Task: estimate the PBEsol result for Pb3Si5 in Pmm2 (-1% uniaxial strain along [100]).
Answer: density of states within about 0.2 eV of the Fermi level 0.308 states/eV per atom, energy relative to the unstrained cell 0.431 meV/atom and uniaxial stress, positive in tension -0.515 GPa

Task: estimate the LDA result for CdZnSSe in P3m1 (-2.4% uniaxial strain along [0001]) (remark: without LO-TO splitting).
Answer: highest zone-center phonon 298 cm-1

Q: What does PET-OMAD-S (machine-learned potential) give for L12 Pt3Ag in Pm-3m?
A: The lowest optical phonon at the zone centre (negative if imaginary) is 122.8 cm⁻¹.

Q: What does HSE06@PBE give for rhombohedral LiNaClBr in #160 (at p = 1 GPa)?
A: The calculated smallest direct gap is 5.710 eV.

Q: What does r2SCAN give for tetragonal MoRe2O9 in #139 (I4/mmm chemical order, 67% hetero-pairs)?
A: The calculated band gap is 0.00 eV.

Q: What does RPBE give for Sr2TiSnO6 in P4/mbm (on the lattice of Sr2HfSnO6)?
A: The calculated smallest direct gap is 1.885 eV.

Q: What does LDA give for rhombohedral ordered Cd0.5Zn0.5S in #160?
A: The volume is 21.4 Å³/atom.

Task: estimate the AM05 result for rhombohedral GaIn2ScO6 in #146 (-2.4% equibiaxial strain in (0001)).
Answer: calculated band gap 2.29 eV

Task: estimate the LDA result for rhombohedral AlGaIn2Sb4 in #160 (-1% [11-20] uniaxial strain).
Answer: energy relative to the unstrained cell 0.653 meV/atom and uniaxial stress, positive in tension -0.697 GPa

Task: estimate the LDA result for tetragonal Al3PAs2 in #119.
Answer: hole mass (harmonic mean over directions) 0.270 m_e, shear modulus (Hill average) 42.82 GPa, Young's modulus (Hill average) 109.0 GPa, elastic constant C11 146.1 GPa and elastic constant C12 33.51 GPa

Task: estimate the PBE0@PBE result for LiC in Immm (-0.75% biaxial strain in the (100) plane).
Answer: calculated band gap 5.40 eV

Q: What does PBEsol give for rutile cobaltous fluoride ((001) in-plane biaxial strain of -4.5%, no out-of-plane cell relaxation)?
A: The largest spin moment on one atom is 2.533 μB and the mean in-plane stress, positive in tension is -13.97 GPa.
In experiments on unstrained CoF2 (P42/mnm), the ordered moment is 2.57 μB (for Co, at a low temperature).

Task: estimate the PBEsol result for W2Si3C5 in I-4m2.
Answer: volume 11.4 Å³/atom

Task: estimate the PBE+D3(BJ) result for CuMgO2 in P-6m2.
Answer: volume 12.5 Å³/atom

Task: estimate the PBEsol result for trigonal Rh3Si2 in #164 (-1.5% equibiaxial strain in (10-10)).
Answer: calculated band gap 0.00 eV

Task: estimate the PBE+D3(BJ) result for CdS in P63mc (on the lattice of CdSe).
Answer: lowest optical phonon at the zone centre (negative if imaginary) 45.59 cm⁻¹